MACE-MPA-0 (machine-learned potential) run on tetragonal InAlSb2 in P-4m2, No. 115 finished: V/N = 32.8 A^3/atom
DFT (LDA) run on rhombohedral AgInSe2 (silver indium diselenide) in R-3m, No. 166 finished: V/N = 21.4 A^3/atom; vs expt.: AgInSe2 (I-42d): volume = 27.00 Å³/atom (diffraction)
GFN1-xTB (tight binding) run on orthorhombic CoNi2Si6 in Immm, No. 71, +1% uniaxial strain along [100] finished: V/N = 14.4 A^3/atom
MACE-MPA-0 (machine-learned potential) run on orthorhombic MnP (manganese phosphide) in Pnma, No. 62 finished: V/N = 11.4 A^3/atom; vs expt.: volume = 12.34 Å³/atom (diffraction)
DFT (PBE) run on rhombohedral YLuSbBi in R3m, No. 160 finished: V/N = 29.9 A^3/atom
DFT (r2SCAN) run on hexagonal SiC (silicon carbide) in P-6m2, No. 187 finished: V/N = 9.0 A^3/atom; vs expt.: SiC (R3m): volume = 10.36 Å³/atom (diffraction)
DFT (PBE) run on rhombohedral Zn2SSe in R3m, No. 160, +1.5% uniaxial strain along [1-100] finished: V/N = 21.9 A^3/atom
rigid-ion Morse (force field) run on BaSrO2 in R-3m, R-3m order finished: V/N = 18.8 A^3/atom
MACE-MPA-0 (machine-learned potential) run on monoclinic Mg2CdZn5O8 in Cm, No. 8, -1% biaxial strain in the (001) plane finished: V/N = 12.7 A^3/atom
rev-vdW-DF2 run on trigonal Ge2Ga2Te5 in P-3m1, No. 164 finished: V/N = 27.3 A^3/atom
DFT (PBE) run on hexagonal InGaS3 in P6_3/mmc, No. 194 finished: V/N = 21.8 A^3/atom
DFT (r2SCAN) run on monoclinic Ge2As2STe4 in Cm, No. 8 finished: V/N = 28.4 A^3/atom
DFT (PBEsol) run on orthorhombic InGaAl3Sb5 in Imm2, No. 44 finished: V/N = 30.2 A^3/atom
MACE-MPA-0+D3(BJ) (machine-learned potential) run on cubic Sr2ZrSnO6 in Fm-3m, No. 225 finished: V/N = 14.0 A^3/atom
PET-OMat-S (machine-learned potential) run on orthorhombic Ba2Fe4P3Br3 in Amm2, No. 38, -3% uniaxial strain along [100] finished: V/N = 23.7 A^3/atom
AM05 run on antiperovskite Ti3InC in Pm-3m, No. 221 finished: V/N = 14.8 A^3/atom